DFT results

Within PET-OMat-S (machine-learned potential), GaNiPtRh (F-43m) (+1.5% biaxial strain in the (110) plane) is found to have a volume of 13.9 Å³ per atom.

InNa2H5 (P4/mmm) was studied in r²SCAN0, where its volume equals 14.7 Å³ per atom.

Sr2Ti2As2OF2 (I4/mmm) was studied in r2SCAN, where its volume equals 17.7 Å³ per atom.

Within r2SCAN, CuLaSb2O7Cl (P4/mmm) is found to have a volume of 14.7 Å³ per atom.

Within SevenNet-l3i5 (machine-learned potential), Ni5Mn (Cmmm) is found to have a volume of 11.0 Å³ per atom.

Within PET-OMAD-S (machine-learned potential), Ni2B (Immm) (at 4 GPa) is found to have a volume of 9.0 Å³ per atom. Measurements on Ni2B (I4/mcm) at ambient pressure find a volume of 8.82 Å³/atom (diffraction).

Within SevenNet-0 (machine-learned potential), AuCu4Tb (F-43m) is found to have a volume of 15.1 Å³ per atom.

RhNi3Al4 (P4/mmm) was studied in PET-OMat-S (machine-learned potential), where its volume equals 12.5 Å³ per atom.

ordered Si0.5Ge0.25Sn0.25 (P2/m) was studied in GFN1-xTB (tight binding), where its volume equals 24.6 Å³ per atom.

Si2HCl5 (P21/c) (at 1 GPa) was studied in HSE06+D3(BJ), where its volume equals 23.5 Å³ per atom.

SnNb3C (Cmcm) was studied in PET-MAD-S 1.6 (machine-learned potential), where its volume equals 16.4 Å³ per atom.

Rh5GaP (P4/mmm) was studied in PBEsol, where its volume equals 13.7 Å³ per atom.

Within HSE06, FrAg2CuSe2 (C2/m) is found to have a volume of 35.3 Å³ per atom.

Ga2IrSc5 (I4/mmm) was studied in r2SCAN, where its volume equals 19.1 Å³ per atom.

Within PET-OMat-S (machine-learned potential), γ-Ge2SiN4 is found to have a volume of 9.6 Å³ per atom.

Within HSE06+D3, SnZnO2 (Imma) is found to have a volume of 16.9 Å³ per atom.

BaGe2 (P6/mmm) was studied in MACE-MPA-0 (machine-learned potential), where its volume equals 29.5 Å³ per atom. Measurements on BaGe2 (I41/amd) find a volume of 27.93 Å³/atom (diffraction).

Within rev-vdW-DF2, SnZr4Se6Te4 (P3m1) is found to have a volume of 27.5 Å³ per atom.

Bi5SbS4Te5 (P3m1) was studied in rev-vdW-DF2, where its volume equals 30.3 Å³ per atom.

Within PBEsol, NbSc2KO6 (C2/m) is found to have a volume of 12.4 Å³ per atom.

Within PET-MAD-S 1.6 (machine-learned potential), In4NPBi2 (P3m1) (remark: doubtful: this method may have relaxed the cell to another structure than the given one) is found to have a volume of 27.8 Å³ per atom.

Ti6C (P-31m) was studied in PBEsol, where its volume equals 15.3 Å³ per atom.

Bi2WO6 (Aea2) was studied in MACE-MPA-0 (machine-learned potential), where its volume equals 14.6 Å³ per atom. Experimentally, Bi2WO6 (Pca21) has a volume of 13.55 Å³/atom (diffraction).

Bi2HgAgSr2 (P3m1) was studied in PBEsol, where its volume equals 30.4 Å³ per atom.

VWCd2N4 (P-6m2) was studied in PBEsol, where its volume equals 11.0 Å³ per atom.

In5AgSeS7 (R3m) was studied in r2SCAN, where its volume equals 23.5 Å³ per atom.

TiSi4C5 (R3m) (+1% uniaxial strain along [1-100]) was studied in PET-OMat-S (machine-learned potential), where its volume equals 11.1 Å³ per atom.

MnB4 (Immm) was studied in PBEsol, where its volume equals 7.2 Å³ per atom. When MnB4 (C2/m) is measured, the volume is 7.33 Å³/atom (diffraction).

YLuN2 (P-3m1) (at 4 GPa) was studied in r2SCAN, where its volume equals 13.7 Å³ per atom.

HgCdSeTe (P3m1) (+1.2% uniaxial strain along [1-100]) was studied in PBEsol, where its volume equals 31.6 Å³ per atom.

1T-SiTe2 was studied in LDA, where its volume equals 25.8 Å³ per atom.

PbSrO3 (I4/mcm) was studied in HSE12s, where its volume equals 14.3 Å³ per atom. When PbSrO3 (Pnma) is measured, the volume is 14.54 Å³/atom (diffraction).